[DFT-PBEsol] chalcopyrite BeSiN2 (#122), at 7.5 GPa: V/N = 8.2 Å^3/atom; vs measured: BeSiN2 (Pna21) at ambient pressure: volume = 8.36 Å³/atom (diffraction)